| Compound | Symmetry | System | Functional | Result | experimental value |
|---|---|---|---|---|---|
| Co2GaO6Sb | R3 | - | PBE+U | V/N 10.9 Å³ per atom | - |
| Co12Ho2P7 | P-6 | - | PBE | formation energy -0.82 eV/atom | - |
| ordered W0.5Mo0.5O3 | P21/m | - | r2SCAN | theoretical E_gap 0.44 eV | - |
| zinc-blende CdTe | F-43m | +1% [001] uniaxial strain | r2SCAN | V/N 35.3 Å³ per atom | unstrained CdTe (F-43m): volume 34.01 Å³/atom (diffraction) |